Calculated properties

fluorite ZrO$_2$
functional: PBE0
theoretical band-gap energy: 5.77 eV
observed: band gap = 5.8 eV (cubic fluorite, indirect)

trigonal Co$_4$Nb$_2$O$_9$ in P$\bar{3}$c1
functional: HSE06
theoretical band-gap energy: 3.40 eV

kotoite-type Ni$_3$(BO$_3$)$_2$
functional: BLYP
theoretical band-gap energy: 1.04 eV

half-Heusler TiNiSn
functional: HSEsol
theoretical band-gap energy: 0.62 eV

filled skutterudite CeFe4P12 in Im-3, r2SCAN-optimized structure
functional: HSE06
theoretical band-gap energy: 1.15 eV
observed: optical gap = 0.23 eV (filled skutterudite, optical)

monoclinic KSb$_5$S$_8$ in Pc, on the r2SCAN+rVV10 structure
functional: r2SCAN0
theoretical band-gap energy: 3.00 eV
observed: optical gap = 1.82 eV (crystalline)

rutile-type MnF$_2$, on the r2SCAN+U structure
functional: G₀W₀@HSE06 with spin-orbit coupling
theoretical band-gap energy: 7.23 eV
observed: band gap = 9.0 eV (rutile)

vysotskite (PdS)
functional: PBE+D3
theoretical band-gap energy: 0.00 eV
observed: optical gap = 1.6 eV (at an unstated temperature)